Calculated properties

compound	symmetry	case	theory	cell volume per atom [Å³/atom]	experiment
lithium vanadium disulfide	P31m	no spin	r2SCAN+rVV10	14.8	LiVS2 (P-3m1): volume 15.19 Å³/atom (diffraction)
CaNiCo2O6	Cmcm	-	r²SCAN	11.0	-
FeSb2	Pnnm	-	r²SCAN	21.1	volume 20.32 Å³/atom (diffraction)
Ni2GaO4	Pmma	-	r²SCAN	9.9	-
ScInSb2B3N3Te6	P3	-	rev-vdW-DF2	24.2	-
SrMg3Te4	P3m1	-	r²SCAN	35.3	-
ZnNiPt2O6	Cmmm	-	r2SCAN+U	10.6	-
double perovskite bismuth iron chromium oxide	-	-	r2SCAN+U	12.3	-
YCoC	Pmmm	-	r²SCAN	15.3	-
Li5GaN4	I-4m2	-	r²SCAN	9.7	-
LuHfTaO3	P-6	-	r²SCAN	12.4	-
MnFeSi2	Fm-3m	-	r²SCAN	10.3	-
Li2PdSn	F-43m	-	r²SCAN	15.9	-
zircon-type scandium phosphate	-	-	HSE06	10.5	volume 10.50 Å³/atom (diffraction)
V2Ir2Ge9	Imm2	-	r²SCAN	20.0	-
Mg2NbO2F3	Pmn21	-	r2SCAN0	11.4	-
strontium zinc oxide	Pnma	-	r²SCAN	13.8	volume 13.90 Å³/atom (diffraction)
Rb2BaCu	P-3m1	-	LDA	51.2	-
TiPd3	I4/mmm	-	PBEsol	14.5	TiPd3 (Pm-3m): volume 13.94 Å³/atom (diffraction)
MnTiGeO5	P-1	-	r2SCAN+U	12.1	-
Ba3ScN3	C2/m	-	r²SCAN	21.5	-
Ni6PtO8	Fm-3m	-	r2SCAN+U	9.9	-
Cd4Se3S	P63mc	-	r²SCAN	28.0	-
RbZrF5	P-1	-	PBE0	14.8	-
Na2AgSb	Cmcm	-	r2SCAN+rVV10	25.7	volume 26.50 Å³/atom (diffraction)
CuHgZnGaTe4	I-4	-	HSE06	29.7	-
MgAl3Si4	Im-3m	-	r²SCAN	15.8	-
VWTc2	Fm-3m	-	r²SCAN	14.4	-
CaSn4Te5	P4/mmm	-	r2SCAN+rVV10	31.9	-
K3Ag2	C2/c	-	r²SCAN	38.0	-
cerium monosulfide	Fm-3m	-	r²SCAN	24.5	volume 24.11 Å³/atom (diffraction)
KSb3S5	P21/c	-	r2SCAN+rVV10	26.4	-